{"compound": "In2HfO5", "space_group": "Pnma", "method": "DFT-r2SCAN", "remark": "without LO-TO splitting", "highest-frequency Γ mode without LO–TO splitting [cm^-1]": 827}
{"compound": "K6OS6Si2", "space_group": "P21/c", "method": "r²SCAN+rVV10", "remark": "has imaginary modes; without LO-TO splitting", "highest-frequency Γ mode without LO–TO splitting [cm^-1]": 1061}
{"compound": "MgO3V", "space_group": "Cmcm", "method": "PBEsol+U", "remark": "without LO-TO splitting", "highest-frequency Γ mode without LO–TO splitting [cm^-1]": 980}
{"compound": "C7H7MgNO6", "space_group": "C2/c", "method": "r²SCAN+rVV10", "remark": "without LO-TO splitting", "highest-frequency Γ mode without LO–TO splitting [cm^-1]": 3412}
{"compound": "Sr2ZnIrO6", "space_group": "P-1", "method": "DFT-r2SCAN", "remark": "without LO-TO splitting", "highest-frequency Γ mode without LO–TO splitting [cm^-1]": 761}
{"compound": "Cl6Cs2InLi", "space_group": "R-3m", "lab value": "highest zone-centre phonon = 321 cm⁻¹ (powder, Raman)", "method": "r²SCAN+rVV10", "remark": "without LO-TO splitting", "highest-frequency Γ mode without LO–TO splitting [cm^-1]": 317}
{"compound": "AlPtZr", "space_group": "P-62m", "method": "DFT-r2SCAN", "remark": "without LO-TO splitting", "highest-frequency Γ mode without LO–TO splitting [cm^-1]": 341}
{"compound": "F4MgSn", "space_group": "P-1", "method": "DFT-r2SCAN", "remark": "without LO-TO splitting", "highest-frequency Γ mode without LO–TO splitting [cm^-1]": 496}
{"compound": "MnScF7", "space_group": "P21", "method": "r²SCAN+U", "remark": "without LO-TO splitting", "highest-frequency Γ mode without LO–TO splitting [cm^-1]": 708}
{"compound": "Na3Li3Fe2F12", "space_group": "Ia-3d", "method": "r²SCAN+U", "remark": "without LO-TO splitting", "highest-frequency Γ mode without LO–TO splitting [cm^-1]": 620}
{"compound": "Tl2Te3O7", "space_group": "P-1", "method": "DFT-r2SCAN", "remark": "without LO-TO splitting", "highest-frequency Γ mode without LO–TO splitting [cm^-1]": 765}
{"compound": "FLaTe", "space_group": "P63/mmc", "method": "DFT-r2SCAN", "remark": "without LO-TO splitting", "highest-frequency Γ mode without LO–TO splitting [cm^-1]": 254}